Computed values

| crystal | space group | system | method | remark | result | experiment |
|---|---|---|---|---|---|---|
| o'-P2O5 | - | - | DFT (r2SCAN) | - | magnetic moment 0.00 μB per atom | - |
| CHA zeolite SiO2 with 4 bridging S atoms | - | - | Our DFT code (rVV10) | - | stiffness under even strain 22.6 GPa; static permittivity 3.36; binding of H2O 49.5 kJ/mol | - |
| VNiPt7Cu | Pm, No. 6 | - | DFT (r2SCAN) | - | formation energy -0.24 eV per atom | - |
| BaPbO3 | Pnma, No. 62 | - | DFT (r2SCAN) | - | volume 15.8 Å³ per atom | BaPbO3 (C2/m): volume 15.47 Å³/atom (diffraction) |
| RuAl with 6% Sn for Al | - | - | Our DFT code (PBE) | - | antiphase boundary energy on the glide plane 770 mJ/m²; antiphase boundary energy on the cross-slip plane 1014 mJ/m²; change of the lattice constant by the solute 1.03 % | - |
| H\|Ge1Si1\|H at +0.02% strain with 8.5×10¹² holes per cm² | - | - | DFT (r2SCAN) | - | Stark shift of the gap 44 meV | - |
| MgIrGa | Pnma, No. 62 | - | DFT (r2SCAN) | - | magnetic moment 0.00 μB per atom | - |
| GaOBr (0 0 1) | Pmmn, No. 59 | - | r2SCAN+rVV10 | - | semilocal ionisation energy 7.02 eV; semilocal electron affinity 3.91 eV | - |
| α-ZrNCl (0 0 1) | - | - | band alignment in G0W0 (on r2SCAN's bands) | - | ionisation energy by G0W0 7.49 eV; electron affinity by G0W0 at the most stable face 4.31 eV | - |
| SrLu2O4 | Fd-3m, No. 227 | - | DFT (r2SCAN) | - | theoretical band gap 3.76 eV | - |
| Hg2CdZnS4 | Pm, No. 6 | - | r2SCAN+rVV10 | - | theoretical band gap 0.61 eV | - |
| Al4AsSb3 on InAs (ε = +0%) with cation-first stacking | - | - | VASP (LAK) | positive if it keeps its carrier in the second material | valence band offset -0.120 eV; conduction band offset 0.729 eV | - |
| YBi2ReO8 | P-1, No. 2 | - | DFT (r2SCAN) | - | volume 14.8 Å³ per atom | - |
| system of composition CFBr3 | - | - | Quantum ESPRESSO (B86bPBE-XDM) | - | lattice energy 41.6 kJ/mol; molar volume 78.9 cm³/mol; density 3.43 g/cm³ | - |
| LaMgAl4 | F-43m, No. 216 | - | DFT (r2SCAN) | - | density 3.60 g/cm³; energy above competing phases 117 meV/atom; cohesive energy 3.54 eV/atom; states at Fermi level 1.07 per eV per atom | - |
| CsAg(NO3)2 | C2/m | - | hybrid DFT (HSE06) | - | theoretical least direct gap 4.49 eV | - |
| BP, doped with 10^19 cm⁻³ Be, grown at 1100 °C with anion share 0.5 and 10^−1 bar of hydrogen, annealed at 600 °C | - | - | VASP (PBEsol with hybrid band edges) | in holes, at the solubility limit | log10 of the doping limit per cm³ 18.64 | - |
| Ra2BaTiO5 | Ima2, No. 46 | - | DFT (r2SCAN) | - | density 7.12 g/cm³; energy above competing phases -7 meV/atom; cohesive energy 5.75 eV/atom | - |
| GaAs-based alloy (GaP fraction: 40%, dopant: Be, doping level: 10^17.15/cm³, growth temp.: 600 °C, anion share: 0.7) | - | - | Our DFT code (r2SCAN) | - | log10 of the holes per cm³ 17.12; supersaturation -0.893 eV | - |
| CmZnAsO | P4/nmm, No. 129 | - | DFT (r2SCAN) | - | elongation of the equilibrium shape 1; flatness of the equilibrium shape 1.25; mean surface energy of the equilibrium shape 0.73 J/m²; formation energy of a 5 nm particle -1.808 eV per atom | - |
| Y6Th2N7 | Fm-3m, No. 225 | - | r2SCAN+rVV10 | - | formation energy -1.82 eV per atom | - |
| CaPdPtSi2 (1 1 2) | I4mm, No. 107 | - | DFT (r2SCAN) | - | surface energy 1.10 J/m² | - |
| hcp Pb (0001) | - | - | DFT-PBE | - | surface energy 0.26 J/m² | Pb (fcc, Fm-3m): mean surface energy 0.56 J/m² |
| Ba2H3(BH4) | P3m1, No. 156 | - | DFT (r2SCAN) | - | magnetic moment 0.00 μB per atom | - |
| CdCl2 | I41/amd, No. 141 | - | r2SCAN+D4 | - | formation energy -1.37 eV per atom | CdCl2 (R-3m): formation enthalpy -391 kJ/mol (298 K, thermochemical tables) |
| solid solution of 10 mol% BP in BAs, Be-doped at a level of 10^18.92 cm⁻³, grown under hydrogen (10^−3 bar, 900 °C, anion share 0.5) and thermally annealed at 575 °C | - | - | VASP (PBEsol with hybrid band edges) | - | log10 of the holes per cm³ 18.92; log10 of the compensating charge per cm³ 12.03; supersaturation -0.100 eV | - |
| GaIn3P4/Ge heterojunction with cation–Ge interface bonds and +1% strain in the Ge | - | - | DFT-PBEsol | - | size of the barrier's strain 0.628 % | - |
| AlZrTe | P4/nmm, No. 129 | - | r2SCAN+rVV10 | - | density 6.12 g/cm³; energy above competing phases 135 meV/atom; cohesive energy 4.78 eV/atom; states at Fermi level 0.44 per eV per atom | - |
| K2PdF4 | I4/mmm, No. 139 | - | r2SCAN+rVV10 | - | density 3.52 g/cm³; energy above competing phases 18 meV/atom; cohesive energy 3.79 eV/atom | - |
| CsLaCu2Sb2 | P-3m1 | (0001) surface | DFT (r2SCAN) | - | work function 0.98 eV | - |
| AcPt2Si2 | C2/m, No. 12 | - | DFT (r2SCAN) | - | volume 19.3 Å³ per atom | - |
| InTaS2 | R-3m, No. 166 | - | DFT (r2SCAN) | - | density 6.93 g/cm³; energy above competing phases 107 meV/atom; cohesive energy 4.97 eV/atom; states at Fermi level 0.39 per eV per atom | - |